orthorhombic MgGeN2 (No. 33) was studied in RPBE, where its computed widest DOS gap near the Fermi level E_F equals 2.951 eV and its computed energy gap between occupied and unoccupied states equals 2.951 eV. Measurements on MgGeN2 (Pna21) find a band gap of 4.28 eV (film, optical transmittance). The (010) facet of orthorhombic Nb2TaC3 (No. 71) (film thickness 6.7 Å) was studied in DFT-r2SCAN, where its work function Φ equals 3.47 eV. Within DFT (LDA), the (11-20) facet of trigonal WTaN2 (No. 156) (film thickness 6.1 Å) (remark: doubtful: it includes the strain energy of another functional's geometry) is found to have a γ_surf of 1.79 J/m2. rhombohedral In7P2As5 (No. 160) was studied in PET-OMat-S (machine-learned potential), where its G_H equals 27.28 GPa, its Hill-averaged Young's modulus equals 69.38 GPa, its C11 equals 92.49 GPa, its C12 equals 31.95 GPa, its C13 equals 26.73 GPa and its C33 equals 100.1 GPa.